First-principles data

InO₄ScZn [R3m] / PBEsol / cell length a: 3.401 Å / lattice parameter c: 26.43 Å / volumetric mass density: 5.443 g/cc / nearest-neighbor distance averaged over all atoms: 2.029 Å / smallest first-neighbour distance of oxygen: 1.963 Å / d_max from O to its first coordination shell: 2.234 Å
AuK₂P [Cmcm] / PBE / cell length a: 9.904 Å / unit-cell parameter b: 7.384 Å / lattice parameter c: 6.377 Å / volumetric mass density: 4.360 g/cc / nearest-neighbor distance averaged over all atoms: 2.865 Å; vs observed: a = 9.787, b = 7.395, c = 6.168 Å (diffraction, on the paper's own axes)
In₃PSb₂ [I4/mmm], at 1 GPa / r²SCAN / cell length a: 4.163 Å / lattice parameter c: 17.65 Å / volumetric mass density: 6.719 g/cc / nearest-neighbor distance averaged over all atoms: 2.818 Å / smallest first-neighbour distance of indium: 2.683 Å / d_max from In to its first coordination shell: 3.167 Å
O₄SnZr [P3̄m1], -0.75% equibiaxial strain in (0001) / PBE+D3(BJ) / cell length a: 3.222 Å / lattice parameter c: 9.182 Å / volumetric mass density: 5.510 g/cc / nearest-neighbor distance averaged over all atoms: 2.111 Å / smallest first-neighbour distance of tin: 2.118 Å / d_max from Sn to its first coordination shell: 2.118 Å
CoCu₃Ni₂P₃ [Amm2], -0.5% equibiaxial strain in (010) / PBE / cell length a: 3.510 Å / unit-cell parameter b: 10.31 Å / lattice parameter c: 5.881 Å / volumetric mass density: 7.172 g/cc / nearest-neighbor distance averaged over all atoms: 2.295 Å / smallest first-neighbour distance of phosphorus: 2.207 Å
Mo₂TaW [P2/m], +1% equibiaxial strain in (001) / PBE / cell length a: 2.814 Å / unit-cell parameter b: 4.550 Å / lattice parameter c: 5.272 Å / volumetric mass density: 13.91 g/cc / nearest-neighbor distance averaged over all atoms: 2.755 Å / smallest first-neighbour distance of tungsten: 2.758 Å
Ni2GaAl2Pb5 [Imm2] / PBE / cell length a: 3.465 Å / unit-cell parameter b: 21.90 Å / lattice parameter c: 6.450 Å
Fe2Pt2PdNi [Cm], +1.2% uniaxial strain along [100] / LDA / cell length a: 8.259 Å / unit-cell parameter b: 3.740 Å / lattice parameter c: 5.220 Å / volumetric mass density: 14.36 g/cc / nearest-neighbor distance averaged over all atoms: 2.590 Å / smallest first-neighbour distance of platinum: 2.585 Å
AlGaNP [P3m1], at 6 GPa / PBEsol / cell length a: 3.445 Å / lattice parameter c: 11.49 Å / volumetric mass density: 3.986 g/cc / nearest-neighbor distance averaged over all atoms: 2.043 Å / smallest first-neighbour distance of aluminum: 1.872 Å / d_max from Al to its first coordination shell: 2.298 Å
Ca₂EuGe₃O₉ [P1̄] / PBE+U / cell length a: 7.444 Å / unit-cell parameter b: 7.708 Å / lattice parameter c: 8.331 Å
tetragonal indium(III) sulfide, -1% equibiaxial strain in (001) / LDA / cell length a: 7.491 Å / lattice parameter c: 32.64 Å / volumetric mass density: 4.726 g/cc / nearest-neighbor distance averaged over all atoms: 2.491 Å / smallest first-neighbour distance of indium: 2.451 Å / d_max from In to its first coordination shell: 2.651 Å; vs observed: unstrained In2S3 (I41/amd): a = 7.62, c = 32.36 Å (293 K, diffraction); unstrained In2S3 (β, I41/amd): density = 4.63 g/cm³ (300 K)
La2Co3Cu3 [Pmmm], -1.2% biaxial strain in the (001) plane / LDA / cell length a: 3.571 Å / unit-cell parameter b: 3.819 Å / lattice parameter c: 8.425 Å / volumetric mass density: 9.324 g/cc / nearest-neighbor distance averaged over all atoms: 2.621 Å / smallest first-neighbour distance of cobalt: 2.614 Å
LiMg2Mn3O8 [R3m], -3.6% biaxial strain in the (0001) plane / PBEsol / cell length a: 5.522 Å / lattice parameter c: 14.87 Å / volumetric mass density: 4.419 g/cc / nearest-neighbor distance averaged over all atoms: 1.891 Å / smallest first-neighbour distance of manganese: 1.875 Å / d_max from Mn to its first coordination shell: 1.926 Å
Co₂Ge₈Ni₃Pd₃ [Pm], +1.6% equibiaxial strain in (100) / PBE / cell length a: 5.491 Å / unit-cell parameter b: 3.506 Å / lattice parameter c: 12.37 Å / volumetric mass density: 8.325 g/cc / nearest-neighbor distance averaged over all atoms: 2.414 Å / smallest first-neighbour distance of cobalt: 2.393 Å
LaMn₂NaO₆ [P4/mmm], non-spin-polarized / PBEsol / cell length a: 3.741 Å / lattice parameter c: 7.358 Å / volumetric mass density: 5.932 g/cc / nearest-neighbor distance averaged over all atoms: 1.983 Å
MoTe₄W [P6̄m2], -1.5% equibiaxial strain in (0001) / rev-vdW-DF2 / cell length a: 3.482 Å / lattice parameter c: 14.20 Å / volumetric mass density: 8.803 g/cc / nearest-neighbor distance averaged over all atoms: 2.725 Å / smallest first-neighbour distance of tellurium: 2.722 Å / d_max from Te to its first coordination shell: 2.728 Å
AlCu₂InO₄ [C2/m], -0.5% equibiaxial strain in (010) / PBEsol / cell length a: 11.46 Å / unit-cell parameter b: 3.067 Å / lattice parameter c: 5.398 Å / volumetric mass density: 5.888 g/cc / nearest-neighbor distance averaged over all atoms: 1.879 Å / smallest first-neighbour distance of oxygen: 1.829 Å
O₁₂S₃Sn₂ [R3̄], -1% equibiaxial strain in (0001) / rev-vdW-DF2 / cell length a: 8.428 Å / lattice parameter c: 23.46 Å / volumetric mass density: 3.628 g/cc / nearest-neighbor distance averaged over all atoms: 1.571 Å / smallest first-neighbour distance of sulfur: 1.453 Å / d_max from S to its first coordination shell: 1.529 Å
SnReS4 [P-6m2], +3% uniaxial strain along [1-100] / PBE+D3(BJ) / cell length a: 3.477 Å / lattice parameter c: 11.62 Å / volumetric mass density: 6.052 g/cc / nearest-neighbor distance averaged over all atoms: 2.493 Å / smallest first-neighbour distance of tin: 2.567 Å / d_max from Sn to its first coordination shell: 2.587 Å
Fe₂HfMoSb₂ [R3m] / PBEsol / cell length a: 4.187 Å / lattice parameter c: 20.34 Å / volumetric mass density: 10.16 g/cc / nearest-neighbor distance averaged over all atoms: 2.480 Å / smallest first-neighbour distance of hafnium: 2.605 Å / d_max from Hf to its first coordination shell: 2.968 Å
Ge₃Sn [P3̄m1], +1.5% equibiaxial strain in (0001) / PBEsol / cell length a: 4.226 Å / lattice parameter c: 13.61 Å / volumetric mass density: 5.313 g/cc / nearest-neighbor distance averaged over all atoms: 2.511 Å / smallest first-neighbour distance of germanium: 2.463 Å / d_max from Ge to its first coordination shell: 2.614 Å
WMoSe4 [P-6m2], -1% biaxial strain in the (0001) plane / rev-vdW-DF2 / cell length a: 3.269 Å / lattice parameter c: 13.12 Å / volumetric mass density: 8.145 g/cc / nearest-neighbor distance averaged over all atoms: 2.537 Å / smallest first-neighbour distance of molybdenum: 2.533 Å / d_max from Mo to its first coordination shell: 2.533 Å
Ge2Bi2Te5 [R3m] / rev-vdW-DF2 / cell length a: 4.287 Å / lattice parameter c: 54.00 Å / volumetric mass density: 6.962 g/cc / nearest-neighbor distance averaged over all atoms: 2.990 Å; vs observed: Ge2Bi2Te5 (trigonal, P-3m1): density = 7.28 g/cm³ (87 K, from X-ray cell)
CuGa₂LiS₄ [C2] / PBEsol / cell length a: 7.602 Å / lattice parameter c: 5.376 Å / volumetric mass density: 3.723 g/cc / nearest-neighbor distance averaged over all atoms: 2.294 Å